Simulation summary

Compound; Space group; System; Theory; Remark; Cell volume per atom [Å3/atom]; experiment
Cu2Ni2Co; R3m; -0.5% biaxial strain parallel to (0001); EAM (force field); -; 11.2; -
Co3RuSi4; R3; +2% biaxial strain parallel to (0001); MACE-MPA-0 (machine-learned potential); -; 11.7; -
ordered Hf0.75Zr0.25O2; Pmm2; [001] axis strained uniaxially by +0.5%; LDA; -; 10.6; -
SbI3; P6_3; -; r2SCAN+D3(BJ); -; 43.5; SbI3 (R-3): volume = 42.20 Å³/atom (diffraction)
WSTe; P1; -; MACE-MPA-0+D3(BJ) (machine-learned potential); -; 21.7; -
B20 FeSi; -; [001] axis strained uniaxially by -1%; SevenNet-0 (machine-learned potential); -; 11.0; -
CoRh; P3m1; -; PBEsol; -; 12.3; -
Cu2CsI3; Cmcm; -; PBEsol; -; 33.4; volume = 35.30 Å³/atom (diffraction)
Cr2NaO4; Imma; -; PBEsol; not the ground state; 10.7; -
TbPr4Ni2Sb; I4/mcm; -; PBE; -; 26.9; -
rock-salt HfC; -; -3% biaxial strain parallel to (001); PET-OMat-S (machine-learned potential); -; 11.9; -
fluorite-type CoSi2; Fm-3m; -1.6% biaxial strain in the (001) plane; PET-MAD-S 1.6 (machine-learned potential); -; 12.3; unstrained CoSi2 (Fm-3m): volume = 12.87 Å³/atom (diffraction)
AlGa6N3As4; R3m; +1% biaxial strain parallel to (0001); PBE+D3(BJ); -; 18.1; -
ordered Mg0.5Zn0.5O; Cm; [100] axis strained uniaxially by +0.75%; PET-OMAD-S (machine-learned potential); -; 11.9; -
PdCoGeSi; P4mm; -; PET-OMat-S (machine-learned potential); -; 13.7; -
4H-Ge; -; +1% biaxial strain parallel to (0001); PET-OMat-S (machine-learned potential); -; 24.4; unstrained Ge (Fd-3m): volume = 22.63 Å³/atom (diffraction)
ordered HgS0.75Te0.25; I-42m; -1.2% biaxial strain parallel to (001); PET-MAD-S 1.6 (machine-learned potential); -; 28.1; -
Cu6SeS5; P3m1; pressurized to 4.5 GPa; PET-OMat-S (machine-learned potential); -; 16.6; -
Pd4V8Nd; I4/mmm; -; PBE; -; 15.8; -
ordered GaTe0.25Se0.5S0.25; P3m1; -; PET-MAD-S 1.6+D3(BJ) (machine-learned potential); -; 25.0; -
InCo4BaO7; Cmc2_1; -; PBE+U; -; 13.5; -
HgIr4Mn2Ge; R-3m; -; LDA; -; 14.1; -
Nb2ZnCdS7; C2; -; PBE; -; 24.6; -
ZrSi2GeO8; P-1; -; MACE-MPA-0 (machine-learned potential); -; 9.6; -